DFT results

ScAg2, (001) film, about 14 Å thick, with Au for the outermost Ag | PW91 | computed bandgap energy 0.00 eV
rock-salt barium selenide | HSE06@PBE | computed bandgap energy 2.77 eV [observed: band gap = 3.42 eV (NaCl structure, 2 K, indirect, X-Gamma)]
magnesium indium selenide (space group R-3m, #166), ultrathin sheet, 1-layer-thick film | r2SCAN | computed bandgap energy 1.27 eV
ordered GaP0.25As0.75 (space group Cm, #8), (010) facet, slab thickness = 8.0 Å | LDA | computed bandgap energy 1.10 eV [observed: GaP0.25As0.75 (alloy, F-43m): band gap = 1.72 eV (film, photoluminescence)]
wurtzite AlAs (space group P63mc), (10-10) surface, 17.4 Å film | HSE06@PBE | computed bandgap energy 2.21 eV [observed: bulk AlAs (zincblende, F-43m): band gap = 2.23 eV (0 K)]
rock-salt barium telluride, (110) facet, slab thickness = 14.7 Å | PBE | computed bandgap energy 1.79 eV
beta-tin nitride | r2SCAN | computed bandgap energy 0.53 eV [observed: Sn3N4 (γ, spinel, Fd-3m): band gap = 1.55 eV]
PtCoGeSi (space group P4mm), (110) surface, 4.6 Å film | vdW-DF-C09 | computed bandgap energy 0.00 eV
ordered In0.5Ga0.5N (space group Cm, #8) | PBE0@PBE | computed bandgap energy 2.10 eV [observed: In0.5Ga0.5N (alloy, wurtzite, P63mc): band gap = 1.75 eV (film, 295 K, optical absorption)]
MnFe5 (space group C2/m, #12), (100) facet, slab thickness = 6.8 Å | PBEsol | computed bandgap energy 0.00 eV
ordered Sc0.75In0.25N (space group R-3m, #166), (11-20) facet, slab thickness = 8.1 Å | LDA | computed bandgap energy 0.42 eV
PbSiGe2 (space group Cm), (010) surface, 4.2 Å film | PBE | computed bandgap energy 0.35 eV
magnesium metagermanate (space group C2/m, #12), (100) facet, slab thickness = 12.4 Å | PBEsol | computed bandgap energy 3.03 eV [observed: bulk MgGeO3 (Pbca): optical gap = 5.68 eV (polycrystal, 295 K, diffuse reflectance)]
zinc germanium nitride (space group R-3m, #166), (10-10) facet, slab thickness = 5.1 Å | HSE06+D3(BJ) | computed bandgap energy 0.00 eV [observed: bulk ZnGeN2 (orthorhombic, Pna21): band gap = 3.3 eV (direct)]
InBPSb (space group P3m1, #156), (11-20) facet, slab thickness = 5.9 Å | HSE06@PBE | computed bandgap energy 0.76 eV
CaAl2Si2, (11-20)-oriented film, ~8 Å thick | LDA | computed bandgap energy 0.38 eV